MGGAC predicts that tetragonal intermetallic Co₂Ni₃Ag in P4/mmm (+1.5% biaxial strain parallel to (001)) has a D(E) averaged from about 0.2 eV below to about 0.2 eV above E_F of 0.896 states/eV per atom, a spin polarization near the Fermi level of -69.18 % and a highest spin moment of any atom of 2.027 μ_B.

AM05 predicts that rhombohedral La₂OCl in R3̄m has a calculated VBM–CBM gap of 0.0 eV.

rev-vdW-DF2 predicts that monoclinic N in C2/c (-2% strain applied along the [001] axis) has a calculated E_g^dir of 7.337 eV. As measured, N2 (Pa-3) has an optical gap of 8.5 eV (film, 6 K, VUV absorption).

DFT (PBEsol) gives HfSi3C4 in P-4m2 (remark: doubtful: the cell is unstable against strain in DFT) an elastic tensor component C11 of 411.3 GPa, an elastic tensor component C12 of 41.53 GPa, an elastic tensor component C13 of 133.3 GPa, an elastic tensor component C33 of 335.3 GPa and an elastic tensor component C44 of -18.83 GPa.

DFT (PBEsol) gives LaAu2ZnAl2 in P-3m1 a bulk resistivity at room temperature of 37 μΩ·cm.

TASK gives Fe3Rh in Pm-3m (remark: not the ground state) a net magnetic moment μ of 2.6 μB per atom. In the lab, Fe0.75Rh0.25 (alloy) shows a saturation moment per atom of 2.39 μB (0 K).

HISS predicts that Pb2SnSSe2 in P-3m1 (-1% biaxial strain in the (10-10) plane) has a calculated VBM–CBM gap of 0.3 eV.

r2SCAN meta-GGA predicts that trigonal tin lead silicide Sn₂PbSi in P3m1 (at 3 GPa) has a volume per atom of 31 A^3/atom.

r2SCAN meta-GGA predicts that orthorhombic intermetallic BaSr in Cmmm (remark: without LO-TO splitting) has a highest-frequency Γ mode without LO–TO splitting of 86 1/cm.

DFT (PBEsol) gives monoclinic intermetallic CaNi₃ZnAl in P2/m (ε = -1.5% along [100], all other strain components zero) a lowest zone-center optical phonon frequency (negative if imaginary) of 118.3 1/cm.

PBEsol+D3(BJ) predicts that monoclinic Al₂Ga₂SnSb₂Te in C2 has a calculated VBM–CBM gap of 0.7 eV.

MS1 gives monoclinic Cd₄BrCl₇ in Pm an electron band mass of 0.39 mₑ.

DFT-LDA gives SrAg2S2 in P-3m1 an electron band mass of 0.13 mₑ.

HISS gives rhombohedral titanium nitride Ti₂N in R3̄m (lattice fixed to that of Mo₂N) (remark: without LO-TO splitting) a highest-frequency Γ mode without LO–TO splitting of 687 1/cm.

DFT (PBEsol) gives tetragonal indium gallium telluride InGaTe₂ in P4/mmm (at 3 GPa) a bulk resistivity at room temperature of 18 μΩ·cm.

DFT (PBEsol) gives MgHfN2 in R-3m a volume per atom of 11 A^3/atom.